First-principles data

When GeSi₂N₄ in P2₁/m ((001) biaxial strain, ε = +1.6%) is calculated with DFT (PBE), the lattice parameter along the a axis is 7.914 Å, the b lattice parameter is 3.030 Å, the c-axis lattice parameter is 7.782 Å, the mass per unit volume is 3.811 g/cm3, the ⟨d_NN⟩ is 1.763 Å and the smallest first-neighbour distance of nitrogen is 1.740 Å.
When NaCl-type RbH ((001) biaxial strain, ε = +0.75%) is calculated with vdW-DF-cx (remark: doubtful: the differences between the cells may be largely numerical noise or rounding), the conduction-band effective mass is 0.44 m0.
In the lab, PbSe (Fm-3m) shows a volume of 28.67 Å³/atom (298 K, diffraction). We ran GFN1-xTB (tight binding) on rock-salt PbSe in Fm-3m and found that its V/N is 26.0 Å^3/atom.
When InGa₃Al₂P₆ in Cm ((100) biaxial strain, ε = +0.8%) is calculated with HSE06@PBE, the theoretical energy gap is 2.13 eV.
When a sheet of HfSSe is calculated with DFT (PBE), the lowest Γ-point phonon frequency excluding acoustic modes (imaginary reported as negative) is 104.4 cm⁻¹.
We ran PBE+D3(BJ) on ZnGaAlO₄ in Imma ((001) biaxial strain, ε = -2.4%) and found that its hole conductivity effective mass (directional harmonic mean) is 1.625 m0.
When tetragonal LaOCl is calculated with DFT (PBE) (remark: doubtful), the hole conductivity effective mass (directional harmonic mean) is 1.082 m0.
When InAl₃ in P-6m2 (same cell size and shape as CdAl₃) is calculated with DFT-LDA, the lowest Γ-point phonon frequency excluding acoustic modes (imaginary reported as negative) is 46.08 cm⁻¹.
When Fe₃Ag₃Ga₂ in Pmmm is calculated with MACE-MPA-0 (machine-learned potential), the E_form is 0.14 eV per atom.
Experimentally, unstrained CuInO2 (R-3m) has a volume of 13.60 Å³/atom (diffraction). When 2H-CuInO₂ ((0001) biaxial strain, ε = -1.2%) is calculated with DFT (PBEsol), the V/N is 13.4 Å^3/atom.
We ran DFT-LDA on Ni6SbTe2 in I4mm (+1% biaxial strain in the (110) plane) and found that its ε_⊥ (normal to the (110) plane) is -1.165 %.
When an atomically thin sheet of Ga₄TeSeS₂ is calculated with DFT (PBEsol), the hole conductivity effective mass (directional harmonic mean) is 0.198 m0.
When In₂Al₂PAs₃ in R3m ((11-20) biaxial strain, ε = -1.6%) is calculated with DFT (PBEsol), the V/N is 19.5 Å^3/atom.
We ran DFT (PBE) on La₅Ni₆Al₉ in R-3m and found that its maximum spin magnetic moment on a single atom is 0.000 μB.
We ran PBE+D3(BJ) on NbMoSe2Te2 in P3m1 and found that its ρλ along the c-axis is 1101 10⁻¹⁶ Ω m².
We ran PET-OMat-S (machine-learned potential) on CaSc₂Si₂O₈ in P-3c1 (-2.4% (0001) biaxial strain, out-of-plane dimension fixed) and found that its elastic strain energy is 10.53 meV per atom and its average of the two in-plane principal stresses (tension taken as positive) is -4.932 GPa.
Experimentally, unstrained BaZrO3 (cubic perovskite, Pm-3m) has a smallest direct gap of 4.86 eV (UV-visible transmittance). When cubic BaZrO₃ ((110) biaxial strain, ε = +2.4%) is calculated with GW (G₀W₀@PBE), the theoretical minimum direct energy gap is 4.444 eV.
When RhCo3 in R-3m is calculated with PW91, the net magnetic moment μ is 1.42 μB/atom.
When In₃AlP₂As₂ in Cm ((001) biaxial strain, ε = -2%) is calculated with vdW-DF-C09, the hole conductivity effective mass (directional harmonic mean) is 0.131 m0.
When NaSr2SiBr in P4mm (on the lattice of NaSr2SiI) is calculated with DFT-LDA, the density of states N(E) averaged over approximately E_F ± 0.2 eV is 0.195 states/eV per atom.
When LaMnZn₂ in P4/mmm is calculated with PET-OMat-S (machine-learned potential), the V/N is 19.8 Å^3/atom.
When HfMoCN in P3m1 ((0001) biaxial strain, ε = +3%) is calculated with DFT (PBEsol), the ε_⊥ (normal to the (0001) plane) is -1.781 %.
We ran DFT (PBE) on PbSnMoO6 in P312 (remark: doubtful) and found that its conduction-band effective mass is 0.64 m0.
We ran DFT (PBE) on Ti₂NbN₃ in P-3m1 (+0.75% uniaxial strain parallel to [0001]) and found that its average Poisson strain is -0.231 %.
When Pb₂GeSiO₈ in Cmm2 (+1.5% (010) biaxial strain, out-of-plane dimension fixed) is calculated with DFT (PBEsol), the elastic strain energy is 7.723 meV per atom and the average of the two in-plane principal stresses (tension taken as positive) is 7.085 GPa.
When BeHg2Zn2O5 in C2/m is calculated with AM05, the density of states N(E) averaged over approximately E_F ± 0.2 eV is 0.092 states/eV per atom.
When CoNi₃Si₈ in R-3m (+1% uniaxial strain parallel to [100]) is calculated with DFT-LDA, the density of states N(E) averaged over approximately E_F ± 0.4 eV is 0.213 states/eV per atom, the elastic strain energy is 0.598 meV per atom and the tension-positive uniaxial stress is 1.800 GPa.
We ran SevenNet-0 (machine-learned potential) on PdRu₃Si₂ in P-3m1 (P = 3 GPa) and found that its V/N is 13.6 Å^3/atom.
When tetragonal Nb₄N₃ ((100) biaxial strain, ε = +2%) is calculated with PET-OMat-S (machine-learned potential), the V/N is 12.6 Å^3/atom.
When a sheet of GeSe (+6% uniaxial strain along a shortest lattice vector) is calculated with DFT (PBEsol), the E_vac − E_CBM is 3.89 eV.
When CaSrZr₂O₆ in P4/mmm is calculated with BLYP, the V/N is 14.7 Å^3/atom.
We ran PET-OMAD-S (machine-learned potential) on Ga₂AlAs₂Sb in Imm2 (-1.5% uniaxial strain parallel to [100]) and found that its lowest Γ-point phonon frequency excluding acoustic modes (imaginary reported as negative) is 62.67 cm⁻¹.